Compound & Symmetry & System & Functional & Atomic volume [Å^3/atom] & measured \\
\hline
CaY$_{2}$C & P-3m1, No. 164 & - & r²SCAN & 27.3 & - \\
K2VF4 & I4/mmm & - & r2SCAN+U & 15.9 & - \\
BaSn2As2 & P63/mmc & no spin & r²SCAN & 29.6 & - \\
Mn(BF$_{4}$)F$_{2}$ & P-1, No. 2 & - & r2SCAN+U+rVV10 & 11.7 & - \\
Cr$_{3}$ZnSb$_{3}$Te & P3m1, No. 156 & - & r²SCAN & 23.1 & - \\
Th6AlGe2 & I4/mcm & - & r²SCAN & 28.2 & - \\
Ba2IrO4 & I4/mmm & - & HSE06+D3 & 14.8 & - \\
Cs$_{2}$YMn(CN)$_{6}$ & Fm-3m, No. 225 & - & r²SCAN & 19.6 & - \\
Cu$_{4}$Au$_{2}$O$_{7}$ & C2, No. 5 & - & r2SCANh & 12.2 & - \\
SrGe(BO3)2 & R-3c & no spin & r²SCAN & 10.8 & - \\
Ca(OH)Cl·5H$_{2}$O & C2, No. 5 & - & r2SCAN+D3 & 8.0 & - \\
Rb$_{2}$KTaSe$_{4}$ & C2/c, No. 15 & - & r²SCAN & 38.2 & - \\
K$_{2}$Ti$_{2}$O$_{5}$ (potassium dititanate) & C2/m, No. 12 & - & HSE & 15.7 & - \\
MnMo2O7 & P63/m & - & r2SCAN+U & 19.6 & - \\
skutterudite BaPt$_{4}$Ge$_{12}$ & - & - & r²SCAN & 19.5 & - \\
KAgS & P4/nmm, No. 129 & - & HSEsol & 22.8 & - \\
Ti$_{4}$NiCd & P4/mmm, No. 123 & - & r²SCAN & 16.4 & - \\
PbF$_{2}$ (lead(II) fluoride) & P4/nmm, No. 129 & - & r²SCAN & 15.6 & PbF2 (Fm-3m): volume = 17.46 Å³/atom (diffraction) \\
K$_{2}$WTcO$_{6}$ & Fm-3m, No. 225 & - & r²SCAN & 12.1 & - \\
LiSrVO$_{4}$ (lithium strontium vanadate) & Cc, No. 9 & - & r2SCAN+rVV10 & 13.5 & - \\
LiCr$_{2}$F$_{6}$ & Cccm, No. 66 & - & r2SCAN+U & 12.9 & - \\
Ta$_{4}$ReNi$_{4}$Os & P4mm, No. 99 & - & GGA-PBE & 14.5 & - \\
Li$_{3}$Al$_{3}$Se$_{4}$S$_{2}$ & Pna2$_{1}$, No. 33 & - & r2SCANh & 22.1 & - \\
C$_{2}$O$_{2}$N$_{2}$S$_{2}$ & C2/c, No. 15 & - & r2SCAN+D4 & 14.2 & - \\
UO3 & Pnma & - & r²SCAN & 14.0 & UO3 (Pm-3m): volume = 18.06 Å³/atom (diffraction) \\
TiTaAl6 & P4/mmm & - & GGA-PBE & 15.9 & - \\
La$_{2}$O$_{3}$Te & Cmm2, No. 35 & - & r2SCAN+rVV10 & 19.2 & - \\
Cs2Te5 & Cmcm & - & HSE & 43.7 & - \\
Cs$_{3}$LiSn$_{4}$ & Pmmn, No. 59 & spin-paired calculation & r²SCAN & 44.9 & - \\
MoSbSe2 & P3m1 & - & r2SCAN+rVV10 & 29.1 & - \\
Li$_{3}$TbHg$_{4}$ & Im-3m, No. 229 & - & r²SCAN & 21.3 & - \\
SbCl$_{5}$ (antimony pentachloride) & P6$_{3}$/mmc, No. 194 & - & optB86b-vdW & 31.1 & volume = 31.50 Å³/atom (diffraction) \\